Calculated properties

According to WC, NiSiP2 (R3m, No. 160) has a N(E) within ~0.4 eV of EF of 0.399 states/eV per atom.

At the PBEsol level, PtCo5Al6 (Cmmm, No. 65) (at a pressure of 4 GPa) shows a N(E) within ~0.4 eV of EF of 0.502 states/eV per atom, a spin polarisation near the Fermi level of 19.45 % and a largest local magnetic moment (spin contribution) of 0.301 μ_B.

At the AM05 level, Cr2B (Fddd, No. 70) (uniaxial strain ∥ [100]: +4.5%) (remark: doubtful: the average over energy may be far from the value at the Fermi level itself, and can even change the other way) shows a N(E) within ~0.4 eV of EF of 0.847 states/eV per atom.

At the PBEsol level, Mo4CrW5Co2 (C2/m, No. 12) shows a N(E) within ~0.4 eV of EF of 1.229 states/eV per atom, a Hill-averaged shear modulus GH of 91.02 GPa, a Hill Young's modulus EH of 246.3 GPa, a VRH Poisson's ratio of 0.353, a longitudinal wave velocity of the polycrystalline aggregate of 5.376 km/s and a polycrystalline transverse sound velocity of 2.562 km/s.

At the SCAN level, TaNb3As4 (P21/m, No. 11) (at a pressure of 3 GPa) shows a N(E) within ~0.4 eV of EF of 0.482 states/eV per atom.

According to LDA, Mo3ReS6Te2 (Cm) has a N(E) within ~0.4 eV of EF of 0.253 states/eV per atom.

At the MVS level, Au7Ag2In2 (C2/m) shows a N(E) within ~0.4 eV of EF of 0.274 states/eV per atom.

According to TM, MnCo3Al2Ga2 (P4/mmm, No. 123) (P4/mmm-ordered, unlike-pair fraction 17%) has a N(E) within ~0.4 eV of EF of 0.449 states/eV per atom, a spin polarisation near the Fermi level of 1.00 % and a largest local magnetic moment (spin contribution) of 2.384 μ_B.

According to r2SCAN, Fe5B2Si (I4/mcm, No. 140) (uniaxial strain ∥ [100]: +2.4%) has a N(E) within ~0.4 eV of EF of 0.540 states/eV per atom, a spin polarisation near the Fermi level of -42.92 %, a largest local magnetic moment (spin contribution) of 2.598 μ_B, an energy relative to the unstrained structure of 4.500 meV per atom and a stress along the uniaxial loading direction (positive for tension) of 5.965 GPa.

According to r2SCAN-L, Hf3ZrSb2As2 (P-3m1, No. 164) (biaxially strained by +3% in the (10-10) plane, cell otherwise fixed) (remark: doubtful: the average over energy may be far from the value at the Fermi level itself, and can even change the other way) has a N(E) within ~0.4 eV of EF of 0.333 states/eV per atom.

At the HSE06 level, Fe13Ge3 (Pm-3m, No. 221) shows a N(E) within ~0.4 eV of EF of 0.329 states/eV per atom, a spin polarisation near the Fermi level of -29.15 % and a largest local magnetic moment (spin contribution) of 3.103 μ_B.

According to optB86b-vdW, SnPbSi6C4Ge4 (Amm2, No. 38) has a N(E) within ~0.4 eV of EF of 0.247 states/eV per atom.

At the r2SCAN level, Ca2RuO4 (Cmce, No. 64) shows a N(E) within ~0.4 eV of EF of 0.220 states/eV per atom, a spin polarisation near the Fermi level of -80.49 % and a largest local magnetic moment (spin contribution) of 1.452 μ_B. When Ca2RuO4 (Pbca) is measured, the ordered moment is 1.3 μB (for Ru, by neutron diffraction, on a powder).

At the HISS level, MgMn2Pt9 (P4/mmm, No. 123) shows a N(E) within ~0.4 eV of EF of 0.436 states/eV per atom, a spin polarisation near the Fermi level of 6.95 % and a largest local magnetic moment (spin contribution) of 4.414 μ_B.

At the PBEsol level, HfCuPb (Pnma) (-2% biaxial strain in the (100) plane) shows a N(E) within ~0.4 eV of EF of 0.539 states/eV per atom, an energy relative to the unstrained structure of 7.756 meV per atom and an avg. in-plane stress (+ = tension) of -3.386 GPa.

At the r2SCAN level, Pt4NiGa (Cmmm) (no spin) shows a N(E) within ~0.4 eV of EF of 0.834 states/eV per atom.

At the r2SCAN level, In4NP2Sb (P3m1, No. 156) (P3m1-ordered, unlike-pair fraction 10%) shows a N(E) within ~0.4 eV of EF of 0.091 states/eV per atom and a configurational energy relative to the ordered P3m1 structure containing 40% unlike pairs of -10.97 meV per atom.

At the MS1 level, Ru2Ir9Co (P4/mmm) (-1.2% biaxial strain in the (001) plane) shows a N(E) within ~0.4 eV of EF of 0.861 states/eV per atom and a spin polarisation near the Fermi level of 2.89 %.

According to PBEsol, MoW3Co8 (P-4m2) has a N(E) within ~0.4 eV of EF of 1.586 states/eV per atom, a spin polarisation near the Fermi level of -5.44 % and a largest local magnetic moment (spin contribution) of 0.184 μ_B.

At the r2SCAN level, Mn2Ga5 (P4/mbm) (-1.5% biaxial strain in the (001) plane) shows a N(E) within ~0.4 eV of EF of 0.345 states/eV per atom, a spin polarisation near the Fermi level of 10.89 %, a largest local magnetic moment (spin contribution) of 2.857 μ_B and an avg. in-plane stress (+ = tension) of -3.721 GPa. Measurements on unstrained Mn2Ga5 (P4/mbm) find an ordered moment of 1.777 μB (for Mn, neutron diffraction).

At the HSE06 level, NiFe8Pt3 (P2/m, No. 10) shows a N(E) within ~0.4 eV of EF of 0.278 states/eV per atom, a spin polarisation near the Fermi level of -36.31 % and a largest local magnetic moment (spin contribution) of 3.436 μ_B.

At the PBEsol+D3 level, Mg4BC (P-3m1, No. 164) (P-3m1-ordered, unlike-pair fraction 100%) shows a N(E) within ~0.4 eV of EF of 0.287 states/eV per atom.

According to rev-vdW-DF2, Mo2Re2S7Te (Pm, No. 6) has a N(E) within ~0.4 eV of EF of 0.511 states/eV per atom.

According to HSE06, Lu6Se5 (C2/m, No. 12) (ε_biax = -0.8% in the (001) plane) has a N(E) within ~0.4 eV of EF of 0.451 states/eV per atom.

According to LDA, MnRh2Cd4 (P4/mmm, No. 123) (fixed MnRh2Ga4 cell) has a N(E) within ~0.4 eV of EF of 0.583 states/eV per atom and a largest local magnetic moment (spin contribution) of 3.057 μ_B.

According to HSE06, ReWCr10 (P-1) (+2% biaxial strain in the (001) plane) has a N(E) within ~0.4 eV of EF of 0.496 states/eV per atom, an energy relative to the unstrained structure of 16.20 meV per atom and an avg. in-plane stress (+ = tension) of 10.65 GPa.

At the optB88-vdW level, CaZn (Cmcm) shows a N(E) within ~0.4 eV of EF of 0.782 states/eV per atom.

At the PBEsol level, Hf5ZrMnZn5 (Imm2, No. 44) shows a N(E) within ~0.4 eV of EF of 0.503 states/eV per atom.

At the PBEsol level, TaFeP (Pnma) shows a N(E) within ~0.4 eV of EF of 0.428 states/eV per atom.

At the r2SCAN level, Nb2CrMn3Ni6 (C2/m, No. 12) shows a N(E) within ~0.4 eV of EF of 0.808 states/eV per atom, a spin polarisation near the Fermi level of -11.24 % and a largest local magnetic moment (spin contribution) of 3.495 μ_B.

At the r2SCAN level, ZrCo5NiGe6 (Cmm2, No. 35) (ε_biax = -2% in the (010) plane) shows a N(E) within ~0.4 eV of EF of 0.568 states/eV per atom, a spin polarisation near the Fermi level of 2.56 %, a largest local magnetic moment (spin contribution) of 0.435 μ_B and an avg. in-plane stress (+ = tension) of -5.904 GPa.

At the BLYP+SOC level, IrMn (P4/mmm, No. 123) (applied [110]–[001] shear of +2.4%) shows a N(E) within ~0.4 eV of EF of 0.998 states/eV per atom, a largest local magnetic moment (spin contribution) of 2.006 μ_B and a max. abs. orbital moment on a single atom of 0.097 μ_B.